DFT results

1. trigonal InGaN2 (space group P3m1): PBE+D3(BJ) volume 14 Å³ per atom
2. trigonal palladium thiophosphate (space group P-3m1): rev-vdW-DF2 volume 23 Å³ per atom; vs measured: volume 22.54 Å³/atom (diffraction)
3. Pb2TiBiO6 (space group Fm-3m), at 4 GPa: DFT-PBE volume 14 Å³ per atom
4. orthorhombic MgCd2STe2 (space group Imm2), (100) plane strained biaxially by +3%: DFT (LDA) volume 30 Å³ per atom
5. tetragonal Rh2NiAgAl12 (space group I4/mmm): DFT-PBEsol volume 15 Å³ per atom
6. ZrSn4S10 (space group P-3m1), +1.6% biaxial strain in the (0001) plane: vdW-DF volume 26 Å³ per atom
7. orthorhombic BaSnZr2O6 (space group Amm2): MACE-MPA-0 (machine-learned potential) volume 15 Å³ per atom
8. cubic potassium bismuthide: DFT (r2SCAN) volume 40 Å³ per atom; vs measured: K3Bi (P63/mmc): volume 45.17 Å³/atom (diffraction)
9. hexagonal TaWTe4 (space group P-6m2): DFT (LDA) volume 24 Å³ per atom
10. monoclinic AgHgAsS3 (space group Cc), (010) plane strained biaxially by -1.6%: SevenNet-0 (machine-learned potential) volume 24 Å³ per atom; vs measured: unstrained AgHgAsS3 (Cc): volume 21.86 Å³/atom (diffraction)
11. Pb3SnTe4 (space group Cmmm): DFT (LDA) volume 32 Å³ per atom
12. CaCu5-type LaCu5 (space group P6/mmm): LAK volume 17 Å³ per atom
13. InSbTe3 (space group R3m): PBE+D3(BJ) volume 31 Å³ per atom
14. tetragonal Zr2N2O (space group I4/mmm): DFT-PBE volume 18 Å³ per atom
15. orthorhombic Ta5TiC6 (space group Cmmm): PET-MAD-S 1.6 (machine-learned potential) volume 11 Å³ per atom
16. spinel magnesium thioaluminate, (001) plane strained biaxially by +0.5%: DFT-PBE volume 19 Å³ per atom; vs measured: unstrained MgAl2S4 (Pnma): volume 19.10 Å³/atom (diffraction)
17. monoclinic hafnium titanate (space group C2/m), [010] axis strained uniaxially by +1.5%: SevenNet-0 (machine-learned potential) volume 13 Å³ per atom
18. rhombohedral Co3PtGeSi3 (space group R3): PET-MAD-S 1.6 (machine-learned potential) volume 12 Å³ per atom
19. tetragonal Hf2TiO6 (space group I4/mmm), at p = 4 GPa: MACE-MPA-0 (machine-learned potential) volume 10 Å³ per atom
20. InAlP2 (space group F-43m): DFT-PBEsol volume 23 Å³ per atom
21. monoclinic InGa3O6 (space group Cm), (010) plane strained biaxially by -2%: GFN1-xTB (tight binding) volume 12 Å³ per atom
22. orthorhombic ScBa2Cu3O7 (space group Pmmm): MACE-MPA-0 (machine-learned potential) volume 13 Å³ per atom
23. cubic zirconium(IV) nitride (space group Fd-3m): SCAN volume 14 Å³ per atom; vs measured: Zr3N4 (I-43d): volume 10.94 Å³/atom (diffraction)
24. rhombohedral In3AlO6 (space group R3), (0001) plane strained biaxially by -2.4%: MACE-MPA-0 (machine-learned potential) volume 12 Å³ per atom
25. Ga (space group Cmce), +2% uniaxial strain along [010]: DFT-PBEsol volume 20 Å³ per atom; vs measured: unstrained Ga (Cmce): volume 19.59 Å³/atom (diffraction)
26. trigonal Cd2SeTe (space group P3m1): DFT-PBE volume 33 Å³ per atom
27. NbZrSi2O8 (space group I-4m2), -1.5% biaxial strain in the (110) plane: DFT-PBEsol volume 11 Å³ per atom
28. MgZn3O4 (space group P3m1): rigid-ion Morse (force field) volume 12 Å³ per atom
29. W2Mo5 (space group C2/m), -0.5% uniaxial strain along [001]: SevenNet-l3i5 (machine-learned potential) volume 16 Å³ per atom
30. rhombohedral MgZn4O5 (space group R3m), (0001) plane strained biaxially by -2.25%: rigid-ion Morse (force field) volume 11 Å³ per atom
31. PtAuIn4 (space group R-3m): DFT-PBEsol volume 22 Å³ per atom
32. monoclinic In3GaN3As (space group Pm), [100] axis strained uniaxially by -1.2%: GFN1-xTB (tight binding) volume 18 Å³ per atom